Ag2PdP2O7 (C2/c): calculated and measured properties

### Volume
| source | value | notes |
|---|---|---|
| PET-OMat-S (machine-learned potential) | 14.51 Å³/atom | calculated |
| DFT-r2SCAN | 13.86 Å³/atom | calculated |
| r2SCAN+rVV10 | 13.17 Å³/atom | calculated |
| DFT-PBE | 14.44 Å³/atom | calculated |
| experiment | 13.71 Å³/atom | 293 K, diffraction |